orthorhombic SrBrCl [Pnma]
functional: an estimate of Eu²⁺'s light (r²SCAN+U ΔSCF and a learned potential's force constants)
estimated Eu²⁺ Stokes shift: 0.20 eV
predicted full width at half maximum of Eu²⁺ emission at 300 K: 173 meV

tetragonal KCaP [P4/nmm]
functional: an estimate of Eu²⁺'s light (r²SCAN+U ΔSCF and a learned potential's force constants)
estimated Eu²⁺ Stokes shift: 0.24 eV
predicted full width at half maximum of Eu²⁺ emission at 300 K: 193 meV